| Formula | Space group | Method | Direction-averaged CLTE (PBEsol, full QHA, T = 300 K) [10⁻⁶/K] | Proportion of the positive thermal expansion contribution cancelled by negative-Grüneisen phonons at 300 K in PBEsol [%] | measured |
|---|---|---|---|---|---|
| C2RhU2 | I4/mmm | DFT-PBEsol | 6.9 | 1 | - |
| Cr2TeO6 | P42/mnm | DFT-PBEsol | 5.2 | 0.00 | linear thermal expansion coefficient 4.79 10⁻⁶/K (powder, 295 to 973 K, high-temperature X-ray diffraction in vacuum) |
| magnesium telluride (MgTe) | F-43m | DFT-PBEsol | 4.6 | 56 | - |